Computed values

HSE06 hybrid DFT gives Sr4Zn in I4/mmm, #139 a computed energy band gap of 0.00 eV.
HSE06 hybrid DFT gives Be2Hg2SSe3 in P3m1, #156 a computed energy band gap of 0.92 eV.
HSE06 hybrid DFT predicts that KBr2 in C2/m (+4.5% biaxial strain in the (100) plane) has a computed energy band gap of 3.36 eV.
Experiment gives MgF2 (P42/mnm) a band gap of 12.4 eV (reflectance). r²SCANh predicts that MgF2 in Pbcn has a computed energy band gap of 9.39 eV.
DFT-LDA predicts that NaS3Tl in Cm, #8 has a computed energy band gap of 0.95 eV.
r²SCAN0 gives Al3AsNP in Imm2, #44 (-1% uniaxial strain along [010]) a computed energy band gap of 2.01 eV.
HSE06 hybrid DFT gives PbS4Sr3 in P4/mmm, #123 a computed energy band gap of 1.96 eV.
DFT (PBEsol) gives Ga5In3Sb8 in P3m1 a computed energy band gap of 0.00 eV.